DFT results

SrGeN2 in P4/nmm, #129 by optB88-vdW → volume 15 Å³ per atom
Ga2TeS in Fmmm, #69, pressure: 4.5 GPa by GGA-PBEsol → volume 21 Å³ per atom
β-Ge3N4 in P63/m by MACE-MPA-0 (machine-learned potential) → volume 13 Å³ per atom
trirutile nickel tantalate by MACE-MPA-0 (machine-learned potential) → volume 12 Å³ per atom [experimental value: volume 11.33 Å³/atom (diffraction)]
copper monobromide in Fm-3m, #225 by r²SCAN → volume 19 Å³ per atom [experimental value: CuBr (F-43m): volume 23.09 Å³/atom (diffraction)]
In2B3N4P in R3m, #160 by PBE+D3(BJ) → volume 10 Å³ per atom
tungsten triselenide in P4/mbm, #127 by GGA-PBEsol → volume 35 Å³ per atom
hafnium zirconate in P-4m2, #115 by GGA-PBE → volume 11 Å³ per atom
CsCl-type ruthenium monosilicide by GGA-PBEsol → volume 12 Å³ per atom
Hf2ZrGeS8 in P-42m, at 5 GPa by LDA → volume 18 Å³ per atom
HfNb4N5 in Immm, #71, pressure: 4 GPa by GGA-PBE → volume 11 Å³ per atom
Sn2C3Si3 in Cm, #8 by r²SCAN → volume 15 Å³ per atom
Mo4Se3Te5 in P3m1 by rev-vdW-DF2 → volume 23 Å³ per atom
fcc copper by BLYP → volume 12 Å³ per atom [experimental value: volume 11.50 Å³/atom (diffraction)]
La2Sb in I4/mmm, #139 by PET-OMAD-S (machine-learned potential) → volume 32 Å³ per atom [experimental value: volume 32.32 Å³/atom (diffraction)]
YSc2In2N5 in R3m, #160, (0001) biaxial strain, ε = +1% by GGA-PBEsol → volume 13 Å³ per atom
PbSi3C2Ge2 in P3m1, #156 by r2SCAN+rVV10 → volume 16 Å³ per atom
RuCoNiSi6 in P3m1, +1% biaxial strain in the (0001) plane by MACE-MPA-0 (machine-learned potential) → volume 14 Å³ per atom
TiGeO4 in Cmmm, #65 by rigid-ion Morse (force field) → volume 10 Å³ per atom
NiCuAl2 in P2/m, #10, (001) biaxial strain, ε = -0.5% by EAM (force field) (remark: doubtful: it relaxed to a cell whose proportions differ from the given one's by over 8%) → volume 14 Å³ per atom
fluorite-type CoSi2 in Fm-3m, at 6 GPa by GFN1-xTB (tight binding) → volume 13 Å³ per atom [experimental value: CoSi2 (Fm-3m) at ambient pressure: volume 12.87 Å³/atom (diffraction)]
VIrSi2 in Pmc21 by GGA-PBEsol → volume 13 Å³ per atom
MgZn3O4 in Cm, #8 by GGA-PBEsol → volume 12 Å³ per atom
Ga2AlAs3 in P3m1, #156 by r²SCAN → volume 23 Å³ per atom
CsPt2Te3 in R-3m, #166 by LAK → volume 35 Å³ per atom
rutile SnO2 in P42/mnm, +1% uniaxial strain along [001] by LDA → volume 12 Å³ per atom [experimental value: unstrained SnO2 (P42/mnm): volume 11.91 Å³/atom (diffraction)]
Sn3Ge in C2/c, #15, (001) biaxial strain, ε = -3.6% by GGA-PBEsol → volume 24 Å³ per atom
Mg2CdZn3O6 in P3m1, +1% biaxial strain in the (0001) plane by MACE-MPA-0 (machine-learned potential) → volume 13 Å³ per atom
SnMgO2 in P4mm, #99 by r2SCAN+D3(BJ) → volume 17 Å³ per atom
elemental sulfur in P3221, #154, pressure: 4.5 GPa by LDA → volume 18 Å³ per atom [experimental value: S (Fddd) at ambient pressure: volume 25.78 Å³/atom (diffraction)]
HfSiO4 in Ima2, -1% uniaxial strain along [100] by SevenNet-0 (machine-learned potential) → volume 25 Å³ per atom [experimental value: unstrained HfSiO4 (I41/amd): volume 10.73 Å³/atom (diffraction)]
rock-salt GaAs in Fm-3m by GFN1-xTB (tight binding) → volume 20 Å³ per atom [experimental value: GaAs (F-43m): volume 22.59 Å³/atom (diffraction)]